DFT results

Formula & Symmetry & Case & Theory & Remark & Result & measured \\
\hline
Nb3Se12I & P4/mnc & - & DFT (r2SCAN) & - & c44 0.54 GPa; ν_VRH 0.349 & - \\
Al₅N₄P & I-4m2 & neutral missing aluminum atom (V_Al) (site 3 of 3), 50-atom simulation cell & DFT-PBEsol & - & electronic density of states near the Fermi level (within about 0.4 eV) 0.133 states/eV per atom & - \\
Al4Mo & Cm, monoclinic & Bi substitutional on Al (site 1 of 7), 2.08% Bi doping & DFT-PBEsol & - & electronic density of states near the Fermi level (within about 0.4 eV) 0.300 states/eV per atom & - \\
FeZr₂Si₂ & P4/mbm & (100) face, 9.2 Å slab & hybrid DFT (HSE06) & - & calculated band-gap energy 0.00 eV & - \\
Al₂Pt₂LaMg & P-3m1 & (10-10) face, 11.4 Å slab & DFT-PBEsol & - & electronic density of states near the Fermi level (within about 0.2 eV) 0.664 states/eV per atom & - \\
TaSe2 & R-3m & - & r²SCAN+rVV10 & - & calculated band-gap energy 0.00 eV & TaSe2 (P63/mmc): band gap 0 eV (a metal, no gap) \\
Ta4InSe4S4 & F-43m & - & TM & - & electronic density of states near the Fermi level (within about 0.4 eV) 0.560 states/eV per atom & - \\
Y2AuIn8 & Cmmm & neutral Y-on-In antisite (site 3 of 3), 33-atom cell, from the pure elements & DFT (LDA) & doubtful: it includes the strain energy of another functional's geometry & defect formation enthalpy ΔH_f -0.61 eV & - \\
InSc₂Mg & Pmmm & - & PET-OMat-S (machine-learned potential) & - & G_VRH 26.35 GPa; E_VRH 68.46 GPa; ν_VRH 0.299; longitudinal sound velocity v_l (polycrystalline) 4.699 km/s; S-wave velocity of the polycrystalline material 2.516 km/s; θ_D from elastic constants 294.9 K & - \\
Ni₂Co₈Fe₃ & C2/m & - & DFT-PBEsol & - & a-axis lattice constant 14.47 Å; lattice parameter b 3.461 Å; lattice constant c 5.504 Å; theoretical density 9.140 g/cc; avg. NN distance r_NN 2.439 Å; angle between the a and c axes of the conventional cell 94.52 ° & - \\
Ti₃As & I-4 & germanium at the arsenic position (Ge_As), x_Ge = 12.5% & DFT (r2SCAN) & - & electronic density of states near the Fermi level (within about 0.4 eV) 0.803 states/eV per atom & - \\
CdZn4SeTe4 & R3m & (11-20) surface, 8.6 Å film & DFT (LDA) & - & IP 5.45 eV & - \\